Simulation summary

1. UPSe (P4/nmm), +1.6% uniaxial strain along [001]: MACE-MPA-0 (machine-learned potential) E(ε) − E(0) 1.272 meV per atom, applied uniaxial stress (σ > 0 for tension) 1.232 GPa
2. Ga₂Al₂B₃As₇ (R3m), under 5 GPa: MACE-MPA-0 (machine-learned potential) volume per atom 18 Å³/atom
3. MgV3N (Pm-3m), on the lattice of MgTi3N: TPSS net spin moment 0.5 μB per atom
4. Li₃AgCl₄ (R3m): HSE06 theoretical Eg (direct) 4.200 eV
5. BaSnO₂Br₂ (P4mm), same cell size and shape as PbSnO₂Br₂: r2SCAN+rVV10 avg. NN distance rNN 2.535 Å, average nearest-neighbor distance at the 4-coordinate Ba site 2.647 Å
6. In₂AlAs₃ (Imm2): AM05 minimum optical phonon frequency ω_min at the Γ point (imaginary modes negative) 55.56 cm-1
7. BaMn₂Si₂ (I4/mmm): PBEsol net spin moment 0.0 μB per atom
8. CrRu₂MgZn (Pmmn), (100) in-plane biaxial strain of +0.75%: r2SCAN theoretical band-gap energy 0.0 eV
9. BaPbHgO₂Br₂ (Cm): GW (G₀W₀@r2SCAN) theoretical band-gap energy 4.1 eV
10. La₂Ni₂SnSiP₂ (P4mm): PET-OMat-S (machine-learned potential) elastic stiffness constant C44 30.13 GPa, VRH Poisson's ratio 0.289, polycrystalline longitudinal sound velocity 4.650 km/s, polycrystalline shear wave velocity 2.534 km/s, Debye temperature ΘD from the average sound velocity 306.2 K
11. Ag₂HgSnSe₂Te₂ (C2): r2SCAN volume per atom 31 Å³/atom
12. Ba₂PtNiSb₂ (P6̄m2): PBEsol+SOC mean density of states in a window of roughly ±0.2 eV centred on EF 0.925 states/eV per atom, largest local spin magnetic moment μ_spin 0.181 μB, maximum absolute local orbital moment 0.026 μB
13. AlInTa₂O₈ (Cm): HSE06 volume per atom 13 Å³/atom
14. Cs₄IrS₄ (C2/m), uniaxially strained by -1.5% along [100]: r2SCAN+D3(BJ) (remark: not the ground state) volume per atom 35 Å³/atom
15. ZnNiN (P4/mmm): MACE-MPA-0 (machine-learned potential) (remark: without LO-TO splitting) highest optical phonon frequency at Γ 785 cm-1
16. Cd₃S₂Te (Immm): PBEsol formation energy -0.4 eV atom⁻¹
17. Ag₃Cu₃Ga₂ (Pmmm): r2SCAN mean density of states in a window of roughly ±0.2 eV centred on EF 0.291 states/eV per atom
18. PdNi2 (C2/m): LDA net spin moment 0.6 μB per atom
19. C₈H₂₀AuF₆N₄P (C2/m), under 3 GPa: HSE06+D3 volume per atom 8 Å³/atom [measured: C8H20AuF6N4P (C2/m) at ambient pressure: volume = 9.40 Å³/atom (90 K, diffraction)]
20. Ni4Ga3Ge (R3): optPBE-vdW theoretical band-gap energy 0.0 eV
21. Al2Se3 (Pna21), at 6 GPa: evGW0@PBEsol theoretical band-gap energy 1.6 eV [measured: Al2Se3 (defect wurtzite, P63mc) at ambient pressure: band gap = 3.1 eV (300 K)]
22. La3Rh4Ge4 (Immm): SCAN+rVV10 mean density of states in a window of roughly ±0.4 eV centred on EF 0.518 states/eV per atom
23. 1T-Sc₂CCl₂: HISS theoretical band-gap energy 2.0 eV
24. SmPd3B (Pm-3m): SevenNet-l3i5 (machine-learned potential) polycrystalline shear modulus in the Voigt-Reuss-Hill approximation 10.04 GPa, Young's modulus (Voigt–Reuss–Hill average) 29.38 GPa, elastic stiffness constant C11 182.4 GPa, elastic stiffness constant C12 109.5 GPa, elastic stiffness constant C44 2.51 GPa, VRH Poisson's ratio 0.463
25. AgSO₃ (P2₁/m): SevenNet-0 (machine-learned potential) (remark: doubtful: it relaxed to a cell whose proportions differ from the given one's by over 8%) formation energy -0.6 eV atom⁻¹
26. KSnAs (P6₃mc), (101̄0) in-plane biaxial strain of -2%: GW (G₀W₀@PBEsol) theoretical Eg (direct) 0.539 eV
27. Sc₄SnSe₃ (Cmmm), (010) in-plane biaxial strain of -1.5%: HSE06 theoretical band-gap energy 0.0 eV
28. Ca₈Ni₃Pt (Pm), uniaxially strained by -2.4% along [001]: r2SCAN lattice parameter along the a axis 6.000 Å, unit-cell edge length b 4.067 Å, lattice parameter c 14.22 Å, ρ_calc 3.310 g cm⁻³, avg. NN distance rNN 2.743 Å, shortest Ni–neighbor distance in the first coordination shell 2.357 Å
29. K₂BaPtO₄ (I4̄m2): OFR2 volume per atom 17 Å³/atom
30. Cs3FeSe4 (I4/mmm): PBEsol+SOC (remark: not the ground state) net spin moment 0.5 μB per atom
31. In₂B₂As₃Sb (Fmm2), under 0.5 GPa: r2SCAN maximum first-shell B–neighbour separation r_max 2.367 Å, ΔV/V0 -0.667 %
32. V₅RuFe₄ (P4/mmm): SevenNet-l3i5 (machine-learned potential) elastic stiffness constant C44 38.51 GPa, VRH Poisson's ratio 0.408, polycrystalline longitudinal sound velocity 5.822 km/s, polycrystalline shear wave velocity 2.299 km/s, Debye temperature ΘD from the average sound velocity 335.6 K